Computed values

Task: estimate the r2SCAN result for the PtSn4(110) surface in Ccce (11.2 Å thin film).
Answer: work function 4.21 eV
Experiment gives PtSn4 (orthorhombic PtSn4, Ccce) a work function of 4.7 eV (film, (010) face, photoemission secondary electron cut-off).

Q: What does PBEsol give for a (110)-oriented film of BN (t ≈ 8 Å, outermost B atoms replaced with Ga)?
A: The density of states within about 0.2 eV of the Fermi level is 0.198 states/eV per atom.

Q: What does WC give for a freestanding sheet of Sn4Mg3CdO8 (remark: doubtful: it includes the strain energy of another functional's geometry)?
A: The formation energy is -1.53 eV per atom.

Q: What does PBE give for Cu(i)[0] in ZnHfSb2 in R3m (28 atoms/cell)?
A: The largest shift of a host atom is 2.494 Å.

Q: What does r2SCAN give for ZrTi3B8 in P6/mmm?
A: The density of states within about 0.4 eV of the Fermi level is 0.118 states/eV per atom.

Task: estimate the PBEsol result for C(i)[0] in Nb2SC MAX phase (32-atom supercell, elemental reference states).
Answer: formation energy 3.60 eV

Task: estimate the PBEsol result for Cs(K) (site 2 of 3) in K3SbO4 in P2/c (site fraction 1/12).
Answer: calculated widest gap near the Fermi level 1.822 eV and calculated gap between filled and empty levels 1.822 eV

Task: estimate the PBE result for In(As)[0] (site 1 of 3) in In4PAs3 in P3m1 (32-atom supercell, elemental reference states).
Answer: formation energy 1.78 eV